Simulation summary

Formula	Symmetry	Case	Functional	Remark	Result	experiment
TaNb2Mo3 (010)	Cmm2	11.4 Å film	r2SCAN	-	density of states within about 0.2 eV of the Fermi level 0.843 states/eV per atom	-
MgPb4Se5	C2/m	Li substituting for Pb (site 1 of 2), 1 in 12	r2SCAN	-	lattice constant a 7.323 Å; lattice constant b 4.213 Å; lattice constant c 17.63 Å; mean distance from the doped site to its 6 nearest neighbours 2.930 Å; change in volume per atom -2.697 %	-
La3Bi2Te (010)	Immm	9.8 Å film	r2SCAN+D3(BJ)-ATM+SOC	doubtful: it includes the strain energy of another functional's geometry	surface energy 0.61 J/m2	-
ordered Al1.5In0.5O3	Cm	-	r2SCAN	-	density 4.594 g/cm³; mean distance to the nearest neighbour 1.816 Å; lattice constant a 12.25 Å; lattice constant b 3.038 Å; lattice constant c 5.813 Å; β of the conventional cell 102.9 °	-
Tl3TaS3Se	R3m	Cd(Tl), 1 in 12	r2SCAN	-	net spin moment of the cell 1 μB; largest spin moment on one atom 0.280 μB	-
BaMnF4 (barium manganese fluoride)	Cmc2_1	-	HSE06	not the ground state	volume 16.2 Å³/atom	volume 15.93 Å³/atom (255 K, diffraction)
Al2B2P3As	P3m1	(11-20) surface, 7.0 Å film	r2SCAN	-	calculated band gap 1.47 eV	-
BaFeTeO6	P312	neutral V(O), 27-atom cell	PBEsol+SOC	doubtful: the moment doesn't fit the electron count, so bands are partly filled on this k-mesh	net spin moment of the cell 3.766 μB; largest spin moment on one atom 2.810 μB; largest orbital moment on one atom, in size 0.147 μB	-
ZrSe3	P21/m	Cu substituting for Zr, 1 in 8	rVV10	-	density of states within about 0.4 eV of the Fermi level 0.296 states/eV per atom	-
Fe4CoPt3	I4/mmm	-	HISS	-	calculated band gap 0.00 eV	-
K4MgCdSn2 (11-20)	P-6m2	13.0 Å film	PBEsol	-	work function 2.89 eV	-
NbFeRh6	P4/mmm	Mn(Fe), 1 in 4	r2SCAN+rVV10	-	density of states within about 0.4 eV of the Fermi level 0.776 states/eV per atom; spin polarisation near the Fermi level 7.37 %; net spin moment of the cell 15.84 μB; largest spin moment on one atom 3.923 μB	-
ordered Sc0.5Al0.5N	Pm	neutral V(N) (site 1 of 8), 32-atom cell	r2SCAN+D3(BJ)	doubtful	net spin moment of the cell 0.125 μB; largest spin moment on one atom 0.017 μB	-
Mg4Au2Zn	R-3m	-	r2SCAN+D3(BJ)	-	density of states within about 0.4 eV of the Fermi level 0.292 states/eV per atom	-
Ti2NiZn5	I4/mmm	neutral Ti-on-Zn antisite (next to 4 Ni and 8 Zn), 32-atom cell, from the pure elements	PET-OMat-S (machine-learned potential)	-	formation energy -0.05 eV	-
PbSn2ZnSe4	P1	-	HSE06	-	calculated band gap 0.92 eV	-